formula, symmetry, system, functional, remark, atomic volume [Å³ per atom], experiment
Sb4SeTe5, P1, +1% biaxial strain in the (100) plane, r2SCAN+D3(BJ), -, 32.3, -
Pt4Au3Ag2Sn3, P-3m1, -, DFT (PBEsol), -, 17.4, -
HgBaBi, P-6m2, -, DFT (LDA), -, 33.6, -
LiF (lithium fluoride), Fm-3m, -, DFT (PBE), -, 8.4, volume = 8.17 Å³/atom (diffraction)
AgHgH3, Pm-3m, -, DFT (PBEsol), -, 11.4, -
GeSi2O6, C2, +1.5% isotropic strain within the (100) plane, DFT (PBE), -, 14.0, -
SnGeO4, Cmmm, -, DFT (PBE), -, 11.3, -
α-germanium telluride, R3m, pressure: 1 GPa, optB88-vdW, -, 27.7, GeTe (Fm-3m) at ambient pressure: volume = 27.16 Å³/atom (diffraction)
TlGaSeTe, R3m, -, DFT (LDA), -, 29.3, -
ordered Hg0.5Mg0.5Se, P3m1, -, PET-MAD-S 1.6 (machine-learned potential), -, 28.1, -
rhombohedral double perovskite Ba2BiTaO6, -, +1% [0001] uniaxial strain, DFT (PBEsol), -, 15.7, -
Ge7C, P-43m, -, DFT (PBE), -, 20.8, -
CdZn5S6, R3m, -1% [0001] uniaxial strain, DFT (PBEsol), -, 20.0, -
MgVAsO6, Cm, pressure: 3 GPa, PET-OMAD-S (machine-learned potential), -, 10.5, -
HfWN2, P-6m2, -, DFT (PBE), -, 11.1, -
K3Mn2O2F7, C2/c, -, PBE+U, -, 15.6, -
Ge4Sn2S4TeSe, Amm2, -, DFT (PBE), -, 24.1, -
MgGeTi2O6, R3, +3% isotropic strain within the (11-20) plane, SevenNet-0+D3(BJ) (machine-learned potential), -, 11.5, -
GaAl2N3, P3m1, P3m1 order with 33% unlike pairs, DFT (PBEsol), -, 10.8, -
SrHfRu6Si4, P6/mmm, -, SevenNet-0 (machine-learned potential), -, 16.1, -
SnW2SiO8, Imm2, -, MACE-MPA-0 (machine-learned potential), -, 11.4, -
D022 titanium trialuminide, -, -, DFT (PBE), -, 15.9, -
H2HgSnO4, Pmc21, -1% biaxial strain in the (001) plane, SevenNet-0 (machine-learned potential), -, 11.4, -
ordered Mg0.75Cd0.25, Pm-3m, -, CHGNet 0.3.0 (machine-learned potential), -, 22.0, -
ordered Sc0.75Al0.25N, Cmmm, -1% [001] uniaxial strain, DFT (PBE), -, 10.8, -
K4LiInF8, C2/m, -, PET-MAD-S 1.6 (machine-learned potential), -, 16.2, -
Sc2PtPdBi2, R3m, -, DFT (PBEsol), -, 22.2, -
Ta5NbN3, Cm, -2% isotropic strain within the (001) plane, PET-MAD-S 1.6 (machine-learned potential), -, 13.1, -
Zn2AsBr, P3m1, -, DFT (PBE), -, 27.5, -
SnSi2Ge3, Cm, Cm order, revPBE, -, 24.9, -
MnAl6, Cmcm, -, MS2, -, 14.9, -
hexagonal Mg2Ni, P6222, at 15 GPa, EAM (force field), doubtful: it relaxed to a cell whose proportions differ from the given one's by over 8%, 16.4, Mg2Ni (P6222) at ambient pressure: volume = 17.25 Å³/atom (diffraction)